DFT results

Q: What does DFT-r2SCAN give for a 2D sheet of HfPtS2Se2?
A: The VBM depth below vacuum is 5.9 eV.

Q: What does BLYP give for Mn2NiGaN (space group P4/mmm)?
A: The D(E) averaged from about 0.2 eV below to about 0.2 eV above E_F is 0.658 states/eV per atom, the degree of spin polarisation around E_F is -0.06 % and the largest local spin magnetic moment μ_spin is 2.048 Bohr magnetons.

Task: estimate the PBE+U result for huntite-type GdCr3B4O12.
Answer: total magnetic moment per atom 0.8 μ_B/atom

Task: estimate the PET-OMAD-S (machine-learned potential) result for Ge3C (space group P3m1).
Answer: stiffness matrix element C44 11.31 GPa

Task: estimate the DFT-r2SCAN result for Sn2CO6 (space group C222) (remark: doubtful).
Answer: directional harmonic mean hole mass ⟨1/m_h*⟩⁻¹ 5.316 m0

Task: estimate the DFT-PBE result for ordered Ba0.5Sr0.5HfO3 (space group Pmm2) (+3% (100) biaxial strain, out-of-plane dimension fixed).
Answer: minimum first-shell coordination distance d_min of Sr 2.736 Å and largest Sr–ligand distance in the first coordination shell 3.289 Å

Task: estimate the MACE-MPA-0 (machine-learned potential) result for MgZn2O3 (space group Cm).
Answer: formation enthalpy -2.0 eV per atom

Task: estimate the DFT (LDA) result for CuAu-ordered GaAlAs2 (space group P-4m2) (+3% uniaxial strain along [100], other dimensions held) (remark: doubtful).
Answer: average electron effective mass 0.14 m0

Task: estimate the CHGNet 0.3.0 (machine-learned potential) result for Ag5CuSn6 (space group P-3m1) (-1% biaxial strain in the (0001) plane).
Answer: strain energy 0.784 meV per atom and mean biaxial stress (tension positive) -0.499 GPa

Task: estimate the PBE+D3(BJ) result for BaSiN2 (space group R3m) (remark: doubtful).
Answer: mean high-frequency relative permittivity 7.895 and polarization-averaged long-wavelength refractive index 2.810

Q: What does MACE-MPA-0 (machine-learned potential) give for Ga2Al2PN3 (space group Amm2) (atomic ordering with Amm2 symmetry)?
A: The volume is 13 Å^3/atom.

Q: What does AM05 give for ThFe4Al8 (space group I4/mmm)?
A: The D(E) averaged from about 0.4 eV below to about 0.4 eV above E_F is 0.603 states/eV per atom, the degree of spin polarisation around E_F is -28.02 % and the largest local spin magnetic moment μ_spin is 1.373 Bohr magnetons.
As measured, ThFe4Al8 (I4/mmm) has an ordered moment of 1 μB (powder, for Fe, 1.5 K, neutron diffraction).

Q: What does DFT-PBE give for ordered Sn0.25Ge0.75 (space group P-4m2) (+1% biaxial strain parallel to (100))?
A: The D(E) averaged from about 0.2 eV below to about 0.2 eV above E_F is 0.074 states/eV per atom, the strain energy is 1.895 meV per atom and the mean biaxial stress (tension positive) is 1.093 GPa.

Task: estimate the r2SCAN0 result for hexagonal GaN.
Answer: theoretical smallest direct gap 4.230 eV
As measured, it has a band gap of 3.45 eV (hexagonal).

Task: estimate the r2SCAN+rVV10 result for YCl (space group F-43m).
Answer: volume 30 Å^3/atom

Q: What does DFT-PBEsol give for HfSiC2 (space group P3m1)?
A: The cell length a is 3.299 Å, the unit cell dimension c is 11.08 Å, the crystal density is 7.337 g cm⁻³ and the ⟨d_NN⟩ is 1.984 Å.